BaV2O6 (barium metavanadate) (Pbcn) by r²SCAN => bulk modulus B0 38 GPa; vs lab value: BaV2O6 (C222): bulk modulus = 50 GPa (powder X-ray diffraction in a diamond anvil cell below 4 GPa)
(001) LaGeSe4 surface (P21/m) by r2SCAN+D4 => specific surface energy 0.16 J/m²
SrZrGeO5 (C2/c) by r²SCAN => net magnetization 0.00 μB per atom
Ta3Au4 (I4/mmm) by r²SCAN => formation enthalpy -0.06 eV atom⁻¹
MgTi6TaN8 (Fm-3m) by revTPSS => net magnetization 0.00 μB per atom
Zn2Mo3O8 (P63mc) by G0W0 from r2SCAN, before the exciton => computed G₀W₀ quasiparticle gap (excitonic effects neglected) 2.93 eV
Na3Al14Ge2 (I4/mmm) by r2SCAN+rVV10 => shear elastic modulus 25 GPa, Young's modulus 65 GPa
GaSbTe (Pnma) by r²SCAN => ρ_calc 5.61 g/cm³, cohesive energy of the solid 2.83 eV atom⁻¹
Ni3Si (trinickel silicide) (P63/mmc) by r²SCAN => mean E_vac for a set of vacancies 1.23 eV
Mg6B14O25(PO4)Cl (F23) by r2SCAN, with faces that a learned potential relaxed and DFT didn't => 5 nm particle formation energy from slabs optimized with a machine learning potential rather than DFT -2.609 eV atom⁻¹
Hg2GaSn (I-42d) by the RPA on formation and cohesion (on r2SCAN's orbitals) => RPA cohesive energy 1.62 eV atom⁻¹
Fe2(TeO3)3 (iron(III) tellurite) (P63/m) by r²SCAN => shear elastic modulus 16 GPa, Young's modulus 42 GPa
Y2O3 (yttrium(III) oxide) (R-3c), (01-12) surface plane by r²SCAN (remark: on (01−12), nearest to O and Y) => r²SCAN co-adsorption energy of adjacent H2 fragments -0.15 eV
Ca12Hf5GeO24 (P-1) by r²SCAN => ρ_calc 5.62 g/cm³, decomposition energy ΔEd (compound minus competing phases) 30 meV per atom, cohesive energy of the solid 6.45 eV atom⁻¹
Ge7Si (P-43m) by r²SCAN => ρ_calc 4.96 g/cm³, decomposition energy ΔEd (compound minus competing phases) 3 meV per atom, cohesive energy of the solid 3.97 eV atom⁻¹
(0001) Nb9Sn4C6 surface (R-3m) by r2SCAN+rVV10 => work function Φ 5.11 eV